Hf2CuGe4 (Cmcm): calculated and measured properties

Volume. In the lab it is 16.57 Å³/atom (diffraction). Calculations give 16.62 Å³/atom with r²SCAN+rVV10, 16.02 Å³/atom with LDA, 16.82 Å³/atom with r2SCAN and 16.47 Å³/atom with PBEsol.